Computed values

PBE predicts that Bi4SnGe3O14 (space group R-3m) has a theoretical energy gap of 2.41 eV. r2SCAN+D3(BJ) predicts that Ga4Te2SeS (space group P3m1) has a theoretical max. energy gap near EF of 0.203 eV and a theoretical ε(lowest unoccupied) − ε(highest occupied) of 0.203 eV. r²SCAN gives zinc-blende CuCl (space group F-43m) a V/N of 19.2 Å³/atom. Experimentally, CuCl (F-43m) has a volume of 19.90 Å³/atom (diffraction). PBE gives Ti2HfVO8 (space group Pm) (remark: doubtful: the gap is so narrow that the bands may be inverted) an electron band mass of 1.52 m0. PBEsol predicts that the (11-20) surface of NbC (space group P63/mmc) (7.8 Å film) has a work function φ of 3.79 eV. Measurements on NbC (Fm-3m) find a work function of 3.8 eV. PBEsol predicts that a (010) slab of hafnium tantalum niobium carbide HfTa2Nb2C5 (space group Imm2) (4.5-Å-thick slab) has a work function φ of 3.32 eV. PBE gives the (001) surface of alpha-Bi2Pd (space group C2/m) (11.2 Å film) a γ_surf of 0.38 J m⁻². HSE06@PBE gives a (11-20) slab of Zn3STe2 (space group P3m1) (6.2-Å-thick slab) an IP of 5.99 eV. PET-OMat-S (machine-learned potential) predicts that FeCoN (space group Pmn21) has a lowest optical-branch frequency at the BZ center (negative for an imaginary mode) of 120.1 cm-1. PET-OMAD-S (machine-learned potential) gives TiSi2O6 (space group C2) a ΔH_mix relative to SiO2 (P3221) and TiO2 (P3221) of 6.346 meV per atom. PBEsol gives AgPb (space group Pm-3m) a density of states within about 0.2 eV of the Fermi energy of 0.372 states/eV per atom and an average Fermi velocity of 10.80 10⁵ m/s. r2SCAN+D4 predicts that rock-salt LaSb (space group Fm-3m) has a V/N of 35.0 Å³/atom. Experimentally, it has a volume of 33.93 Å³/atom (diffraction). LDA gives a neutral W vacancy (site 3 of 3) in NbW3S8 (space group Pmm2) (24-atom cell, from the pure elements) (remark: doubtful: it includes the strain energy of another functional's geometry) a formation enthalpy of 6.54 eV. PBE gives a Zn dopant on an In site (Zn(In)) in ScInSi2O7 (space group C2) (sublattice concentration 1/4) (remark: doubtful: it includes the strain energy of another functional's geometry) a substitutional energy of 2.36 eV. optB88-vdW predicts that HfZr3CN3 (space group Amm2) has a density of states within about 0.4 eV of the Fermi energy of 0.278 states/eV per atom and a ΔH_mix relative to HfZr3N4 (Cmmm) and HfZr3C4 (Cmmm) of -35.82 meV per atom. PBEsol predicts that intermetallic AuCuSn2 (space group Imm2) has a V/N of 20.4 Å³/atom. PBE gives a neutral S vacancy (V(S)) (site 3 of 6) in HgZn7S6Te2 (space group P3m1) (periodic cell with 48 atoms) a theoretical max. energy gap near EF of 0.421 eV and a theoretical ε(lowest unoccupied) − ε(highest occupied) of 0.080 eV. LDA predicts that a neutral S-on-Se antisite (S(Se)) in MoSSe (space group P-6m2) (pure-element reservoirs, 24-atom supercell) (remark: doubtful: it includes the strain energy of another functional's geometry) has a formation enthalpy of -0.58 eV. PET-OMat-S (machine-learned potential) gives a neutral N vacancy (V(N)) (site 4 of 4) in α-Si3N4 (nitrogen-rich, 28 atoms/cell) a formation enthalpy of 4.87 eV. rev-vdW-DF2 gives a sheet of BP (space group P-6m2) (1 layer) a cleavage energy of 0.33 J m⁻². GFN1-xTB (tight binding) predicts that a neutral S interstitial in TiMo3S8 (space group P-6m2) (36-atom cell) has a density of states within about 0.4 eV of the Fermi energy of 0.267 states/eV per atom. LDA predicts that chalcopyrite CuGaSe2 (space group I-42d) (remark: doubtful: it includes the strain energy of another functional's geometry) has a formation enthalpy of -0.43 eV atom⁻¹. In the lab, it shows a formation enthalpy of -316.6 kJ/mol. PBE predicts that S substituting for N in Ga2NP (space group P3m1) (under -2% of biaxial strain in the (0001) plane, 11.1% S) has a density of states within about 0.4 eV of the Fermi energy of 0.085 states/eV per atom. PBE predicts that intermetallic Ru2CoSn (space group Fm-3m) has a magnetic moment per atom of 0.67 μB per atom. LDA predicts that a Li dopant on an Ag site (Li(Ag)) in L12 AgAu3 (sublattice concentration 1/8) (remark: doubtful: it includes the strain energy of another functional's geometry) has a substitutional energy of -1.24 eV. PBE gives a (010) slab of InGaAsSb (space group Pmm2) (19.8-Å-thick slab) a γ_surf of 0.38 J m⁻². MACE-MPA-0 (machine-learned potential) predicts that a (100) slab of intermetallic AuAl (space group P2_1/m) (12.8-Å-thick slab) (remark: doubtful) has a γ_surf of 1.00 J m⁻². PW91 gives a (110) slab of rock-salt PbS (6.4-Å-thick slab) (remark: doubtful: it includes the strain energy of another functional's geometry) a γ_surf of 0.58 J m⁻². r²SCAN gives a two-dimensional structure of Zr8S12TeSe3 an IP of 6.03 eV. rVV10 gives V substituting for Ta in TaWO4 (space group P-6m2) (1 in 4) (remark: doubtful) a largest local spin magnetic moment μ_spin of 1.053 μB. PBE predicts that NaYZnN2 (space group I4mm) (remark: doubtful) has a static dielectric constant of 20.7. PBE gives a neutral Ge-on-Si antisite (site 2 of 2) in SnSiGe2 (space group R3m) (32-atom cell) a density of states within about 0.4 eV of the Fermi energy of 0.081 states/eV per atom.